First-principles data

[MACE-MPA-0 (machine-learned potential)] FeCoF2Cl2 (space group Cmmm, no. 65): incompressibility = 65 GPa
[PBEsol] cubic perovskite KNbO3, biaxial ε_∥ = +2.25%, (001) plane: calculated direct band gap = 2.071 eV
[r2SCAN] Pb4S3Se (space group R-3m), +1.5% shear strain between [1-100] and [0001]: calculated E_g = 0.70 eV
[LDA] Co4NiSi10 (space group R-3m, no. 166): V/N = 12.3 Å^3/atom
[PBE] LuSbO4 (space group P2_12_12, no. 18): electron band mass = 0.34 mₑ
[PBEsol] IrSi (space group P2_13, no. 198): V/N = 13.2 Å^3/atom; vs lab value: IrSi (Pnma): volume = 13.99 Å³/atom (diffraction)
[PBEsol] InCrF4 (space group P-43m, no. 215): formation enthalpy = -1.94 eV atom⁻¹
[PBEsol] B2 MgRh: V/N = 14.7 Å^3/atom; vs lab value: volume = 14.88 Å³/atom (diffraction)